Computed values

According to PET-OMat-S (machine-learned potential), FeB [Cmcm] has a volume of 8.0 Å³/atom. In experiments on FeB (Pnma), the volume is 8.23 Å³/atom (300 K, diffraction).
According to DFT (PBEsol), Sn2F3I [Cmcm] (-0.5% strain applied along the [100] axis) has a longest center-to-vertex distance in the I coordination polyhedron of 3.808 angstrom and a strain averaged over the two transverse directions of 0.151 %.
According to DFT (LDA), Pb2HfTiO6 [P4/mmm] (remark: doubtful) has an electron band mass of 0.70 m_e.
At the DFT (r2SCAN) level, ZrSi2C2Sn [Imm2] (remark: doubtful: it includes the strain energy of another functional's geometry) shows a formation enthalpy of 0.12 eV/atom.